Pd2RuPtGe4 in Pm by MACE-MPA-0 (machine-learned potential) => lowest optical phonon at the zone centre (negative if imaginary) 73.01 cm⁻¹
Pb2ZrTiO6 in P4mm by DFT (PBEsol) => lowest optical phonon at the zone centre (negative if imaginary) 40.69 cm⁻¹, mean electronic relative permittivity 6.537, long-wavelength refractive index (mean over directions) 2.557, birefringence (extraordinary less ordinary index) -0.083 [expt.: PbZr0.5Ti0.5O3 (alloy, P4mm): refractive index 2.54 (film, ellipsometry at 633 nm); PbZr0.5Ti0.5O3 (perovskite, P4mm): electronic permittivity 5.64 (film, spectroscopic ellipsometry)]
half-Heusler HfNiSn by DFT-LDA => lowest optical phonon at the zone centre (negative if imaginary) 177.3 cm⁻¹
Cd3SnS2Te2 in P4/mmm by PET-OMat-S (machine-learned potential) => lowest optical phonon at the zone centre (negative if imaginary) -113.2 cm⁻¹
cubic KNbO3, uniaxial strain ε = +1.2% along [111] by DFT (PBEsol) => lowest optical phonon at the zone centre (negative if imaginary) -199.6 cm⁻¹, mean electronic relative permittivity 6.501, long-wavelength refractive index (mean over directions) 2.550, birefringence (extraordinary less ordinary index) 0.008 [expt.: unstrained KNbO3 (Amm2): refractive index 2.33 (at 633 nm); unstrained KNbO3 (Pm-3m): electronic permittivity 4.69; unstrained KNbO3 (orthorhombic, Amm2): size of the birefringence 0.1789 (single crystal, at 532 nm)]
In5P4As in Cm by GFN1-xTB (tight binding) => lowest optical phonon at the zone centre (negative if imaginary) 36.69 cm⁻¹
rutile (TiO2) by rigid-ion Morse (force field) => lowest optical phonon at the zone centre (negative if imaginary) 224.9 cm⁻¹
CaSrSn2O6 in P4/mmm by DFT (PBEsol) => lowest optical phonon at the zone centre (negative if imaginary) -206.4 cm⁻¹
fluorite-type CoSi2 in Fm-3m by GFN1-xTB (tight binding) => lowest optical phonon at the zone centre (negative if imaginary) 307.8 cm⁻¹
Ga4TeSeS2 in P3m1, (0001) in-plane biaxial strain of +1.6%, no out-of-plane cell relaxation by PBE+D3(BJ) => lowest optical phonon at the zone centre (negative if imaginary) 19.90 cm⁻¹
InScN2 in C2/m by PET-OMat-S (machine-learned potential) => lowest optical phonon at the zone centre (negative if imaginary) 120.1 cm⁻¹
EuGe2-type CaSi2 in P-3m1, -2.25% biaxial strain in the (11-20) plane, other dimensions held by DFT-LDA => lowest optical phonon at the zone centre (negative if imaginary) 204.7 cm⁻¹
InAlN2 in Pmc21 by DFT (PBEsol) => lowest optical phonon at the zone centre (negative if imaginary) 92.77 cm⁻¹
PtS2 in P-3m1, -0.5% uniaxial strain along [11-20] by MACE-MPA-0+D3(BJ) (machine-learned potential) (remark: doubtful: it relaxed to a cell whose proportions differ from the given one's by over 8%) => lowest optical phonon at the zone centre (negative if imaginary) 277.0 cm⁻¹
PbSi2C3 in P3m1, P = 6 GPa by DFT (PBE) => lowest optical phonon at the zone centre (negative if imaginary) 98.38 cm⁻¹
Hf2ZrTiO8 in C222, under biaxial strain of +0.5% in the (001) plane by PET-MAD-S 1.6+D3(BJ) (machine-learned potential) => lowest optical phonon at the zone centre (negative if imaginary) 91.25 cm⁻¹
B20 CoSi in P213 by DFT (PBEsol) => lowest optical phonon at the zone centre (negative if imaginary) 203.1 cm⁻¹
Ti2TaNi2Al11 in P4mm by EAM (force field) => lowest optical phonon at the zone centre (negative if imaginary) 55.89 cm⁻¹
PdZnAl in F-43m by DFT (PBE) => lowest optical phonon at the zone centre (negative if imaginary) 185.1 cm⁻¹
GaI3, 2D sheet by PET-OMAD-S (machine-learned potential) => lowest optical phonon at the zone centre (negative if imaginary) 42.60 cm⁻¹
SiGe in Amm2, under biaxial strain of +2.4% in the (100) plane by GFN1-xTB (tight binding) => lowest optical phonon at the zone centre (negative if imaginary) 65.43 cm⁻¹
NbOI2 in C2, uniaxial ε_[001] = -3%, ε⊥ = 0 by PBE+D3(BJ) => lowest optical phonon at the zone centre (negative if imaginary) 52.72 cm⁻¹
C, 2D sheet, uniaxial ε = -1.5% along the shortest lattice translation by DFT-LDA => lowest optical phonon at the zone centre (negative if imaginary) 891.9 cm⁻¹
TaNbAsP in Cm by SevenNet-l3i5 (machine-learned potential) => lowest optical phonon at the zone centre (negative if imaginary) 106.0 cm⁻¹